Calculations on tetragonal RuAl [P4<sub>2</sub>/mmc] with PET-OMAD-S (machine-learned potential) yield an atomic volume of 13.9 Å^3/atom. When RuAl (Pm-3m) is measured, the volume is 13.39 Å³/atom (diffraction).

Calculations on NbAu [P4/nmm] with r2SCAN (remark: without LO-TO splitting) yield a highest optical phonon frequency at Γ of 236 cm⁻¹.

With SOGGA, we obtain for TiZn2Si [P4/mmm] (+1% biaxial strain in the (001) plane) (remark: without LO-TO splitting) a highest optical phonon frequency at Γ of 336 cm⁻¹.

Calculations on tetragonal ScTiAl<sub>6</sub> [P4/mmm] with HSE06 yield a theoretical energy gap of 0.00 eV.

With HSE06, we obtain for Ta4Ni5Ir3 [C2/m] an E<sub>form</sub> of -0.33 eV per atom.

Calculations on rhombohedral Ba<sub>2</sub>AgO<sub>2</sub>F [R-3m] with DD-RSH-CAM yield a theoretical direct gap E<sub>g</sub>,dir of 5.615 eV.

Calculations on C-type Lu<sub>2</sub>Si<sub>2</sub>O<sub>7</sub> with r²SCAN+D3(BJ)-ATM yield an atomic volume of 12.5 Å^3/atom. Measurements on Lu2Si2O7 (C2/m) find a volume of 12.51 Å³/atom (293 K, diffraction).

With PBEsol, we obtain for tetragonal Y<sub>2</sub>LaNi [P4mm] (remark: without LO-TO splitting) a highest optical phonon frequency at Γ of 140 cm⁻¹.

Calculations on orthorhombic MoW<sub>2</sub>H<sub>3</sub> [Cmcm] with r²SCAN-L yield an E<sub>form</sub> of 0.11 eV per atom.

Calculations on cubic KNa<sub>2</sub>As [Fm-3m] with r2SCAN yield a directional harmonic mean hole mass ⟨1/m<sub>h</sub>*⟩⁻¹ of 0.332 m_e.

Calculations on monoclinic BaIn<sub>2</sub>Te<sub>2</sub>Se<sub>2</sub> [C2] with HSE06 yield a highest phonon frequency at q = 0 for the cell used in the calculation of 223.2 cm⁻¹ and a mixing energy relative to BaIn<sub>2</sub>Te<sub>4</sub> and BaIn<sub>2</sub>Se<sub>4</sub> in the I422 structure of 12.65 meV atom⁻¹.

Calculations on tetragonal HfTiN<sub>2</sub>S [I4mm] (+0.5% biaxial strain in the (001) plane) with LC-ωPBE+SOC yield a theoretical energy gap of 6.47 eV.

Calculations on orthorhombic AuNiAgIn [F222] with SevenNet-0 (machine-learned potential) yield an atomic volume of 17.0 Å^3/atom.

Calculations on cubic TaMn<sub>4</sub>Ru [F-43m] (+2% biaxial strain in the (111) plane) with r2SCAN yield an atomic volume of 12.4 Å^3/atom.

Calculations on Pb3SnSSe3 [Cm] with HSE06 (remark: without LO-TO splitting) yield a highest optical phonon frequency at Γ of 184 cm⁻¹.

With r2SCAN, we obtain for arsenopyrite (FeAsS) (remark: without LO-TO splitting) a highest optical phonon frequency at Γ of 454 cm⁻¹.